Calculated properties

[vdW-DF-cx] V2GeC MAX phase: volume = 11.6 Å³ per atom
[r2SCAN+D4] half-Heusler LuPtBi in F-43m: formation energy = -1.09 eV per atom
[r2SCAN0] A15 Nb3Au: lattice constant a = 5.202 Å; vs lab value: a = 5.21 Å (A15)
[r2SCANh] rock-salt RbI in Fm-3m (remark: of the electrons alone, at long wavelengths): refractive index = 1.61, birefringence = 0.000; vs lab value: refractive index 1.647 (single crystal, at 589 nm, 298 K)
[r2SCAN0] rock-salt MnO in Fm-3m: lattice constant a = 4.414 Å; vs lab value: a = 4.43 Å (rock salt, powder, 293 K, paramagnetic)
[G0W0@r2SCAN] CaTaO2N in Pmc21, r2SCAN-optimized structure: calculated least direct gap = 3.02 eV; vs lab value: CaTaO2N (orthorhombic perovskite, Pnma): band gap 2.4 eV (powder, diffuse reflectance)
[r2SCAN0] Ba(IO3)2·H2O in C2/c: volume = 14.8 Å³ per atom; vs lab value: volume 14.91 Å³/atom (diffraction)
[DFT (LDA)] A15 Mo3Al in Pm-3n: formation energy = -0.25 eV per atom
[r2SCAN0] InI in Cmcm: lattice constant a = 4.876 Å, lattice constant b = 12.917 Å, lattice constant c = 4.850 Å; vs lab value: a = 4.75, b = 12.76, c = 4.91 Å (diffraction, on the paper's own axes)
[DFT (r2SCAN)] scheelite LiGdF4: formation energy = -4.01 eV per atom
[HSEsol] Lu5In3 in P63/mcm: volume = 26.6 Å³ per atom
[HSE06, changed by as much as spin-orbit coupling changes the semilocal one] bismuthinite (Bi2S3), using the r2SCAN-rVV10 relaxed structure: calculated band gap = 1.49 eV; vs lab value: band gap 1.25 eV (orthorhombic)
[r2SCAN0] 2-MnP4, r2SCAN-optimized structure: calculated least direct gap = 2.59 eV; vs lab value: MnP4 (monoclinic 8-layer (8L), C2/c): band gap 0.28 eV (single crystal, thermal gap, twice the resistivity activation energy, resistivity vs temperature)
[rVV10] stannite-type Cu2CoSnS4 (remark: in its own antiferromagnetic order): magnetic moment = 0.00 μB per atom
[r2SCAN0] LaNiC2 in Amm2: lattice constant a = 3.973 Å, lattice constant b = 4.512 Å, lattice constant c = 6.156 Å; vs lab value: a = 3.956, b = 4.563, c = 6.204 Å (on the paper's own axes)
[optB88-vdW] gamma-CuBr in F-43m: volume = 23.3 Å³ per atom; vs lab value: volume 23.09 Å³/atom (diffraction)
[vdW-DF2] trigonal Cs3Bi2Br9: volume = 41.8 Å³ per atom; vs lab value: volume 38.79 Å³/atom (diffraction)
[LAK] cubic perovskite CsPbCl3, using the r2SCAN-rVV10 relaxed structure: calculated least direct gap = 2.65 eV
[PBE+D3] Ni3Si in Pm-3m: lattice constant a = 3.465 Å; vs lab value: a = 3.5 Å (L1_2)
[HSE06+D3] NbCo3 in P63mc: formation energy = 0.01 eV per atom; vs lab value: NbCo3 (phase not stated): formation enthalpy -14.1 kcal/mol (298 K)
[DFT (r2SCAN)] zinc-blende InSb in F-43m (remark: without LO-TO splitting): highest zone-center phonon = 174 cm⁻¹; vs lab value: highest zone-centre phonon 180 cm⁻¹ (zinc blende, Raman spectroscopy)
[PBEsol+U] CuSO4 in Pnma (remark: on the crystal relaxed again in that, with a U of 7 eV on Cu): static dielectric constant = 8.7; vs lab value: static permittivity 10.3 (298 K, at 60 MHz)
[r2SCANh] cubic ZnSe: elastic constant C33 = 91.2 GPa, elastic constant C44 = 41.9 GPa, elastic constant C66 = 41.9 GPa; vs lab value: C44 44.1 GPa (cubic ZnS structure)
[RPBE] Rb4Ge(P2Se6)2 in Pca21 (remark: it relaxed far from the starting structure): lattice constant a = 15.551 Å, lattice constant b = 8.196 Å, lattice constant c = 25.744 Å; vs lab value: a = 14.188, b = 7.357, c = 24.291 Å (293 K, diffraction, on the paper's own axes)